Simulation summary

GGA-PBEsol gives Y$_{4}$Pt$_{4}$GaSn$_{5}$ (P1) a V/N of 21 Å³/atom.
r2SCAN+D4 predicts that Ca$_{4}$O$_{3}$F$_{2}$ (C2/m) has a V/N of 15 Å³/atom.
r²SCAN gives Cu$_{4}$Hg$_{2}$Si$_{2}$Te$_{5}$S$_{3}$ (P1) a V/N of 25 Å³/atom.
GGA-PBEsol predicts that SrCa2Zn2Si2 (R-3m) has a V/N of 26 Å³/atom.
PET-MAD-S 1.6 (machine-learned potential) gives In$_{2}$Al$_{3}$P$_{3}$S$_{3}$ (Pmm2) a V/N of 23 Å³/atom.
r²SCAN gives VGe$_{2}$ (P6$_{2}$22) a V/N of 14 Å³/atom.
SevenNet-l3i5 (machine-learned potential) predicts that U$_{3}$O$_{8}$ (Cmmm) has a V/N of 15 Å³/atom. Experiment gives U3O8 (C222) a volume of 15.08 Å³/atom (diffraction).
vdW-DF-cx gives cubic Laves phase LaIr$_{2}$ a V/N of 19 Å³/atom. In the lab, LaIr2 (Fd-3m) shows a volume of 18.92 Å³/atom (diffraction).